Computed values

crystal	symmetry	case	method	remark	result	experiment
In<sub>2</sub>SeS	P-6m2, No. 187	P-6m2-ordered, unlike-pair fraction 33%	MACE-MPA-0+D3(BJ) (machine-learned potential)	-	V/N 28.7 Å³ per atom	-
MgTe	P6<sub>3</sub>mc, No. 186	-	revPBE+D3	-	reciprocal of the direction-averaged inverse hole effective mass 0.485 mₑ	-
Ge<sub>3</sub>Sn	P-4m2, No. 115	-	PW91	doubtful	DOS within ~0.2 eV of E<sub>F</sub> 0.065 states/eV per atom	-
zinc-blende SiGe	F-43m	+1.6% biaxial strain in the (110) plane	DFT-LDA	-	calculated E<sub>g</sub>^dir 1.066 eV	-
SnSiO<sub>4</sub>	Cmmm, No. 65	-	HSE06@PBE	-	calculated E<sub>g</sub> 4.03 eV	-
Ba<sub>3</sub>FeN<sub>3</sub>	P6<sub>3</sub>/m, No. 176	-	GGA-PBEsol	-	V/N 21.9 Å³ per atom	-
cubic AlLaO<sub>3</sub>	-	+3% strain along [110], no Poisson relaxation	GW (G₀W₀@PBE)	-	calculated E<sub>g</sub> 4.48 eV	unstrained AlLaO3 (amorphous): band gap 5.6 eV
MgCdSe<sub>2</sub>	P3m1, No. 156	-	GGA-PBE	-	V/N 28.4 Å³ per atom	-
Sn<sub>2</sub>GeSiO<sub>8</sub>	P2/m, No. 10	-	r²SCAN+D3(BJ)	-	heat of formation -2.07 eV atom⁻¹	-
Na<sub>2</sub>CdSnS<sub>4</sub>	I-42m, No. 121	-	vdW-DF-cx	-	m<sub>e</sub>* 0.26 mₑ	-
hcp Ni	P6<sub>3</sub>/mmc, No. 194	-	GGA-PBEsol	-	crystal density 9.379 g/cm3; average nearest-neighbour interatomic distance 2.443 Å; unit-cell parameter a 2.443 Å; lattice constant c 4.022 Å; ⟨d⟩ from the Ni site to its 12 NNs 2.449 Å	a = 2.495, c = 4.088 Å (α, hcp, 298 K); Ni (Fm-3m): density 8.902 g/cm³ (99.95% pure)
NiPS<sub>3</sub>	C2/m, No. 12	+1% strain along [100], no Poisson relaxation	DFT-LDA	-	largest single-site spin moment (m<sub>max</sub>) 0.898 μ_B	unstrained NiPS3 (monoclinic layered honeycomb, C2/m): ordered moment 1.05 μB (for Ni, quoted from earlier experiment)